Simulation summary

## TiO2 (space group C2)
r2SCANh results
average volume per atom: 12.8 Å³/atom
experiment: TiO2 (P42/mnm): volume 10.38 Å³/atom (diffraction)

## Ag2ScVS4 (space group C2/m)
DFT-r2SCAN results
max. atomic moment: 1.78 μB
μ_0M_s: 0.14 T
energy gain of the FM state over the most stable alternative spin configuration: 0.0 meV per magnetic atom

## tetragonal PtRhKSb$_{2}$ (space group P4/nmm, No. 129)
DFT-r2SCAN results
modulus of rigidity: 8 GPa
E: 21 GPa

## tetragonal Ru$_{5}$YSi$_{3}$B (space group P4/nmm, No. 129), non-spin-polarized
DFT-r2SCAN results
average volume per atom: 14.1 Å³/atom

## CuCoMnF6 (space group C2/c, no. 15)
r2SCAN+U results
calculated smallest valence-to-conduction band separation at the same k-point: 0.71 eV

## cubic ZnCuPtPd (space group F-43m, No. 216)
DFT-r2SCAN results
modulus of rigidity: 64 GPa
E: 171 GPa

## tetragonal TiThO$_{4}$ (space group I4$_{1}$/amd, No. 141)
DFT-r2SCAN results
formation energy from the elements: -3.74 eV atom⁻¹

## La2Lu4O9 (space group C2/m)
DFT-PBE results
formation energy from the elements: -3.38 eV atom⁻¹

## trigonal sodium hydroselenide (space group P3$_{1}$12, No. 151)
DFT-HSE06 results
calculated smallest valence-to-conduction band separation at the same k-point: 3.32 eV

## orthorhombic CrCuSrF$_{7}$ (space group Imma, No. 74)
DFT-r2SCAN results
density: 4.03 g/cm³
energy relative to competing phases: 58 meV atom⁻¹
energy of cohesion: 4.55 eV atom⁻¹

## zircon-type calcium chromate(VI)
a search for the first decomposition (r2SCAN), in part estimated by learned potentials results
O$_{2}$ release energy: 3.26 eV per molecule
relative mass loss Δm/m$_{0}$ for the first O$_{2}$ release step: 15.4 %

## KMo2Cl5F2 (space group C2)
DFT-r2SCAN results
average volume per atom: 22.4 Å³/atom

## trigonal AlSiSe$_{3}$ (space group P-31m, No. 162)
DFT-HSE06 results
calculated band-gap energy: 2.52 eV

## orthorhombic ScNiCsTe$_{3}$ (space group Cmcm, No. 63)
DFT-r2SCAN results
average volume per atom: 33.3 Å³/atom

## trigonal RbScSe$_{2}$O$_{8}$ (space group P-3, No. 147)
G₀W₀@r2SCAN results
calculated minimum direct gap minus fundamental gap from G0W0, excluding exciton binding: 0.09 eV

## tetragonal Bi$_{2}$OS$_{2}$ (space group P4/nmm, No. 129)
rev-vdW-DF2 results
density: 7.51 g/cm³
energy relative to competing phases: -7 meV atom⁻¹